DFT results

formula & symmetry & method & calculated band gap [eV] & experimental value \\
\hline
hexagonal Rh$_{3}$Te$_{4}$ & P6$_{3}$/mmc, #194 & vdW-DF-cx & 0.00 & Rh3Te4 (Cr3S4 type, C2/m): band gap = 0 eV (metallic, no gap) \\
orthorhombic KBaFeWO$_{5}$F & Imm2, #44 & r2SCAN+U & 2.19 & - \\
tetragonal ordered In$_{0.5}$Ga$_{0.5}$Te & I4/mcm, #140 & HSE06+D3 & 0.00 & - \\
Sc6SbS4 & Cmcm & r2SCAN meta-GGA & 0.00 & - \\
orthorhombic Mg$_{2}$AlTaN$_{4}$ & Pmn2$_{1}$, #31 & HSE06 hybrid DFT & 4.67 & - \\
SrO & P63/mmc & HSE06 hybrid DFT & 4.83 & SrO (Fm-3m): band gap = 5.8 eV \\
monoclinic ZnAs$_{2}$ & - & HSE06 hybrid DFT & 0.91 & band gap = 1.05 eV (a direct gap, at an unstated temperature, from exciton absorption spectra) \\
orthorhombic AlSiCN & Pmn2$_{1}$, #31 & evGW0 & 4.63 & - \\
hexagonal BaGa(BO$_{3}$)F$_{2}$ & P6$_{3}$/m, #176 & HSE06 hybrid DFT & 7.21 & - \\
rhombohedral LaAuO$_{2}$ & R-3m, #166 & HSE06 hybrid DFT & 3.72 & - \\
cubic BAs & - & r2SCAN meta-GGA & 1.38 & band gap = 1.81 eV (cubic) \\
orthorhombic Li$_{5}$Sc$_{2}$TaSb$_{16}$O$_{32}$ & C222, #21 & HSE06 hybrid DFT & 2.89 & - \\
B2OS2 & R-3m & HSE06 hybrid DFT & 4.05 & - \\
rutile-type VF$_{2}$ & - & HSE06 hybrid DFT & 3.61 & - \\
cubic K$_{2}$SiC & Fd-3m, #227 & HSE06 hybrid DFT & 2.43 & - \\
MgCdS2 & I-42d & HSE06 hybrid DFT & 3.22 & - \\